Computed values

Formula & Symmetry & System & Method & Remark & Result & experiment \\
\hline
LaRhIr2Ga4 & R-3m, no. 166 & Mössbauer hyperfine parameters of 193Ir & r2SCAN meta-GGA & - & quadrupole splitting ΔEQ of Ir 0.02 mm/s & - \\
IrSbTe & P21/c & - & r2SCAN meta-GGA & - & iridium electric field gradient (Vzz) -6.93 ×10²¹ V/m²; quadrupole asymmetry parameter for iridium 0.77; size of the Ir NMR quadrupolar coupling CQ 137 MHz; maximum iridium nuclear quadrupole resonance (NQR) frequency 74.8 MHz & - \\
ZnS & P3m1 & holes & r²SCAN with spin–orbit coupling & - & Seebeck coefficient α for a doping density of 1e+18/cm³ at 600 K 668 uV/K; Seebeck coefficient α for a doping density of 1e+19/cm³ at 600 K 471 uV/K; Seebeck coefficient α for a doping density of 1e+20/cm³ at 600 K 278 uV/K; Seebeck coefficient α for a doping density of 1e+21/cm³ at 600 K 113 uV/K & - \\
L12 TiCo3 & Pm-3m, no. 221 & - & r2SCAN meta-GGA & has imaginary modes; without LO-TO splitting & highest Γ-point phonon frequency 302 1/cm & - \\
BaCaO2 & Pnma, no. 62 & Ba on the Ca site (BaCa), in the growth that favours it most & r²SCAN with HSE06 band edges & - & defect formation energy with EF halfway between the VBM and CBM 0.57 eV & - \\
Li & Im-3m & - & RPBE & - & longitudinal sound speed 5.94 km/s; transverse sound velocity 2.87 km/s; Debye characteristic temperature 312 K & longitudinal speed of sound 5.48 km/s (polycrystal, 295 K, ultrasonic pulse-echo), transverse speed of sound 2820 m/s (at 12 MHz), Debye temperature 344 K (bcc) \\
Fr2AgAuCl6 & I4/mmm, no. 139 & - & r²SCAN+rVV10 shifted to the HSE06 gap & - & real part of the complex refractive index at 589 nm 1.92 & - \\
Ni3PtGe4 & Pm, no. 6 & - & r2SCAN meta-GGA & - & platinum electric field gradient (Vzz) 9.39 ×10²¹ V/m²; quadrupole asymmetry parameter for platinum 0.45 & - \\
Rb2Hg2PdBr8 & C2/m, no. 12 & holes & HSE06 with spin–orbit coupling & - & Seebeck coefficient α for a doping density of 1e+18/cm³ at 600 K 724 uV/K; Seebeck coefficient α for a doping density of 1e+19/cm³ at 600 K 525 uV/K; Seebeck coefficient α for a doping density of 1e+20/cm³ at 600 K 326 uV/K; Seebeck coefficient α for a doping density of 1e+21/cm³ at 600 K 124 uV/K & - \\
orthorhombic Bi2O2S (021)/hexagonal MgTe (10-10) & - & - & r²SCAN+rVV10 with HSE06 band edges & this method missed its lab check & band offset CBM(Bi2O2S) − CBM(MgTe) -2.10 eV & - \\
MgS & P63mc & electrons & HSE06 with spin–orbit coupling & - & Seebeck coefficient α for a doping density of 1e+18/cm³ at room temperature -325 uV/K; Seebeck coefficient α for a doping density of 1e+19/cm³ at room temperature -145 uV/K; Seebeck coefficient α for a doping density of 1e+20/cm³ at room temperature -39 uV/K & - \\
Ga3AsSe3 & Cm, no. 8 & - & r²SCAN+rVV10 & - & one-dimensional rms displacement of Ga atoms at 0 K 0.044 angstrom; one-dimensional rms displacement of As atoms at 0 K 0.041 angstrom; one-dimensional rms displacement of Se atoms at 0 K 0.045 angstrom & - \\
Aurivillius-phase Bi2W2O9 & Pbcn, no. 60 & substitutional Cl impurity at the O site (ClO), site 8d at 0.09 0.47 0.99, in the growth that favours it most & r²SCAN with HSE06 band edges & - & energy of formation for net charge +1 with the electron chemical potential at the VBM -0.68 eV & - \\
dolomite-type barium titanium borate & R-3, no. 148 & substitutional Sm impurity at the Ba site (SmBa), in the growth that favours it most & r²SCAN with HSE06 band edges & further charges may be stable; The perfect crystal gains by a distortion that a defect or a carrier set off in another calculation, so it is probably unstable at 0 K, and these numbers are for the undistorted form & energy of formation for net charge 0 with the electron chemical potential at the VBM 1.12 eV & - \\
Ga7BN8 & Cm, no. 8 & Ga on the N site (GaN), site 4b at 0.08 0.28 0.53, in the growth that favours it most & r²SCAN with HSE06 band edges & further charges may be stable & energy of formation for net charge +3 with the electron chemical potential at the VBM -0.91 eV; energy of formation for net charge +2 with the electron chemical potential at the VBM 0.43 eV & - \\
arsenopyrite-type RuSbTe & - & - & r2SCAN meta-GGA & - & hole polaron effective mass 0.94 m0 & - \\
TiTaIrPt & I-4m2, no. 119 & - & r2SCAN meta-GGA & - & platinum electric field gradient (Vzz) 2.96 ×10²¹ V/m²; quadrupole asymmetry parameter for platinum 0.00 & - \\
PaSe4Br6 & P-1, no. 2 & - & r²SCAN+rVV10 & - & energy separation to the next valence band of the same spin 1.34 eV & - \\
Sc6FeIn2 & P-62m & - & r²SCAN with spin–orbit coupling & - & magnetic anisotropy constant K -0.075 MJ/m³; MCA energy -0.094 meV per magnetic atom & - \\
Rb2KF6 & Amm2 & - & r2SCAN meta-GGA & - & first-neighbor distance r(F–F) 1.96 angstrom; K–F nearest-neighbor distance 2.72 angstrom; Rb–F nearest-neighbor distance 2.82 angstrom & - \\
Ga2AsSb (110) with a MoN overlayer & - & - & r²SCAN with HSE06 band edges & this method failed a lab check: a barrier's change between two contacts on one III–V crystal; this method failed a lab check: a barrier's change between two nitrides or other such compounds on Si or Ge & ΦBn -0.11 eV; ΦBp 0.52 eV & - \\
Ba2P & Pnnm, no. 58 & - & r²SCAN+rVV10 & - & quadrupole asymmetry parameter for barium 1; quadrupole asymmetry parameter for phosphorus 0.48 & - \\
BaY2AgAu2In3 & Amm2 & - & r2SCAN meta-GGA & - & gold electric field gradient (Vzz) 24.3 ×10²¹ V/m²; quadrupole asymmetry parameter for gold 0.28; size of the Au NMR quadrupolar coupling CQ 322 MHz; maximum gold nuclear quadrupole resonance (NQR) frequency 163 MHz & - \\
PbTi3O7 & P21/m, no. 11 & Ti on the Pb site (TiPb) & DD-RSH-CAM & further charges may be stable & charge-state transition level (2+/+) under the CBM 1.47 eV & - \\